Computed values

In experiments on bulk CuCl (γ, F-43m), the band gap is 3.39 eV. Within HSE06, a 2D slab of copper monochloride in #138 (thickness of 3 layers) is found to have a computed energy gap of 3.8 eV. In experiments on GaTe0.5Se0.5 (alloy, monoclinic, C2/m), the band gap is 1.8 eV (nanostructure, photoluminescence). A sheet of Ga2TeSe in P3m1 (1 layer) was studied in revPBE+D3(BJ), where its computed energy gap equals 1.5 eV. Within HSE06@PBE, GeSi₂ in #12 is found to have a computed energy gap of 1.1 eV. Within HSEsol, a Li₂MgPb(0001) slab in #194 (film 8.6 angstroms in thickness) is found to have a computed energy gap of 0.0 eV. Experimentally, bulk InS (β, orthorhombic, Pnnm) has a band gap of 2.07 eV (indirect). Within HSE06@PBE, an orthorhombic indium(II) sulfide(001) slab (film 5.9 angstroms in thickness) is found to have a computed energy gap of 1.4 eV. Within HSE06@PBE, the (11-20) surface of InAl2P2As in P3m1 (4.0 Å film) is found to have a computed energy gap of 2.7 eV. When InP (P63mc) is measured, the band gap is 1.42 eV (nanostructure, 300 K, photoluminescence). Within HSE06@PBE, wurtzite indium monophosphide is found to have a computed energy gap of 1.2 eV. Experiment gives In0.5Ga0.5N (alloy, wurtzite, P63mc) a band gap of 1.75 eV (film, 295 K, optical absorption). ordered In₀.₅Ga₀.₅N in #8 was studied in HSE06@PBE, where its computed energy gap equals 1.5 eV. Ru₂Fe₄Co₅Ni in #139 was studied in r²SCAN, where its computed energy gap equals 0.0 eV. Within PBE, an Al₃PAsSb(112̄0) slab in #156 (film 8.2 angstroms in thickness) is found to have a computed energy gap of 0.9 eV. Ba4AlFeNb2O12 in Amm2 was studied in TPSS (remark: doubtful), where its computed energy gap equals 0.0 eV. As measured, GaSe (P-6m2) has an optical gap of 2.4 eV (film, 2 layers, photoluminescence). A 2D slab of gallium monoselenide in #187 (thickness of 3 layers) was studied in HSE06@PBE, where its computed energy gap equals 2.0 eV.